First-principles data

Compound & Space group & Case & Functional & Result & experiment \\
\hline
WCoP & #62 & pressurized to 6 GPa & PBE & lattice parameter a 5.753 angstrom; b-axis lattice constant 3.727 angstrom; c 6.713 angstrom; density ρ 12.63 g/cm3; mean nearest-neighbor separation 2.246 angstrom; smallest first-neighbour distance of tungsten 2.375 angstrom & - \\
ZnK₆Se₄ & #186 & -0.75% isotropic strain within the (0001) plane & r²SCAN & lattice parameter a 10.12 angstrom; c 7.963 angstrom; density ρ 2.899 g/cm3; mean nearest-neighbor separation 2.935 angstrom; smallest first-neighbour distance of selenium 2.526 angstrom; d_max from Se to its first coordination shell 2.539 angstrom & - \\
ordered Sn₀.₅Si₀.₅O₂ & #65 & -0.5% isotropic strain within the (001) plane & PBEsol & lattice parameter a 6.244 angstrom; b-axis lattice constant 6.405 angstrom; c 2.966 angstrom; density ρ 5.901 g/cm3; mean nearest-neighbor separation 1.835 angstrom; smallest first-neighbour distance of silicon 1.752 angstrom & - \\
Cu₂LiF₅ & #63 & -1.2% [001] uniaxial strain & PBEsol & lattice parameter a 3.847 angstrom; b-axis lattice constant 10.30 angstrom; c 9.606 angstrom; density ρ 3.994 g/cm3; mean nearest-neighbor separation 1.910 angstrom; smallest first-neighbour distance of fluorine 1.876 angstrom & - \\
Sc2GaAlO6 & P-6m2 & - & PBEsol & lattice parameter a 3.251 angstrom; c 11.59 angstrom; density ρ 4.426 g/cm3; mean nearest-neighbor separation 1.935 angstrom & - \\
InGa3As4 & Cm & -0.8% biaxial strain in the (100) plane & PBE & lattice parameter a 15.41 angstrom; b-axis lattice constant 4.106 angstrom; c 7.115 angstrom; density ρ 5.179 g/cm3; mean nearest-neighbor separation 2.506 angstrom; smallest first-neighbour distance of arsenic 2.467 angstrom & - \\
Cd₂AsI & #156 & - & PBE+D3(BJ) & lattice parameter a 4.502 angstrom; c 7.560 angstrom; density ρ 5.338 g/cm3; mean nearest-neighbor separation 2.683 angstrom & - \\
NiCu2Zn & P4/mmm & -1.5% uniaxial strain along [001] & PBE & lattice parameter a 3.622 angstrom; c 3.651 angstrom; density ρ 8.707 g/cm3; mean nearest-neighbor separation 2.561 angstrom; smallest first-neighbour distance of nickel 2.561 angstrom; d_max from Ni to its first coordination shell 2.571 angstrom & unstrained NiCu2Zn (P4/mmm): a = 3.635, c = 3.635 Å (diffraction) \\
BiAuCs₂Br₆ & #123 & - & PBEsol & lattice parameter a 5.587 angstrom; c 11.47 angstrom; density ρ 5.341 g/cm3; mean nearest-neighbor separation 2.984 angstrom; smallest first-neighbour distance of gold 2.793 angstrom; d_max from Au to its first coordination shell 2.887 angstrom & - \\
NbZr₂Ta₃N₃ & #8 & +1% isotropic strain within the (001) plane & r²SCAN & lattice parameter a 5.465 angstrom; b-axis lattice constant 9.415 angstrom; c 4.997 angstrom; density ρ 11.11 g/cm3; mean nearest-neighbor separation 2.183 angstrom; smallest first-neighbour distance of niobium 2.213 angstrom & - \\
Hf₂ScKO₆ & #38 & - & r²SCAN & lattice parameter a 8.135 angstrom; b-axis lattice constant 5.659 angstrom; c 5.918 angstrom; density ρ 6.546 g/cm3; mean nearest-neighbor separation 2.085 angstrom; smallest first-neighbour distance of scandium 1.968 angstrom & - \\
CrFe₂CGe & #63 & - & PBE & lattice parameter a 2.807 angstrom; b-axis lattice constant 9.867 angstrom; c 7.781 angstrom & - \\
SnCaNa₂O₄ & #12 & +0.8% isotropic strain within the (010) plane & PBEsol & lattice parameter a 11.22 angstrom; b-axis lattice constant 3.247 angstrom; c 5.771 angstrom; density ρ 4.315 g/cm3; mean nearest-neighbor separation 2.202 angstrom; smallest first-neighbour distance of oxygen 2.073 angstrom & - \\
Cd₆S₃Se₂Te & #8 & -0.8% [010] uniaxial strain & PBEsol & lattice parameter a 22.24 angstrom; b-axis lattice constant 4.231 angstrom; c 6.961 angstrom; density ρ 5.354 g/cm3; mean nearest-neighbor separation 2.574 angstrom; smallest first-neighbour distance of tellurium 2.754 angstrom & - \\
ordered Si₀.₅Ge₀.₅ & #6 & -1% isotropic strain within the (001) plane & PBE & lattice parameter a 6.787 angstrom; b-axis lattice constant 3.923 angstrom; c 13.04 angstrom; density ρ 3.854 g/cm3; mean nearest-neighbor separation 2.396 angstrom; smallest first-neighbour distance of silicon 2.369 angstrom & - \\
ordered W₀.₅Mo₀.₅O₃ & #99 & -0.75% isotropic strain within the (001) plane & PBE & lattice parameter a 5.291 angstrom; density ρ 5.424 g/cm3; mean nearest-neighbor separation 1.814 angstrom; d_max from O to its first coordination shell 1.904 angstrom & - \\